NiAuSn in I4/mmm, +0.75% uniaxial strain along [100] by HISS+SOC => calculated band gap 0.00 eV
Ca2MgRh3 in R-3m, rhombohedral by BEEF-vdW => calculated band gap 0.00 eV
Ag4S7Te in P1, triclinic, +3.6% biaxial strain in the (001) plane, other dimensions held by DD-RSH-CAM => calculated band gap 2.88 eV
FeInRh2 in Fm-3m, cubic by r2SCAN => calculated band gap 0.00 eV
Ge3In2O12Rb2Si in P1, triclinic by HISS+SOC => calculated band gap 5.52 eV
delafossite CoO2Pd in R-3m, rhombohedral, +2.4% biaxial strain in the (0001) plane, other dimensions held by r²SCAN+SOC => calculated band gap 0.00 eV [experiment: unstrained CoO2Pd (R-3m): band gap = 0 eV (a metal, no gap)]
MgSnZn in P63/mmc, hexagonal by optB88-vdW => calculated band gap 0.00 eV
Ge2S6Si in Fdd2, orthorhombic by HSE06 => calculated band gap 3.47 eV
Ag2BiGaS4 in I-4, tetragonal by HSE06 => calculated band gap 2.29 eV
AlB2P3 in P3m1, trigonal by HSE06 => calculated band gap 0.83 eV
tungsten monophosphide in P63/mmc, hexagonal, started as wurtzite by HSE06 => calculated band gap 0.00 eV [experiment: WP (B31, Pnma): band gap = 0 eV (a metal, no gap)]
In6Ir in P4/mmm, tetragonal, -1.5% biaxial strain in the (110) plane by HSE06 => calculated band gap 0.00 eV
Cd2HgS2Te in Imm2, +3% biaxial strain in the (010) plane by B1WC => calculated band gap 0.88 eV
Hf2VAu in P4/mmm, on the lattice of Ti2VAu by HSE06 => calculated band gap 0.00 eV
Cd2SSe in I-42d by PBEsol => calculated band gap 0.68 eV
Br3ClGe2La4 in Cm, monoclinic by r2SCAN => calculated band gap 0.59 eV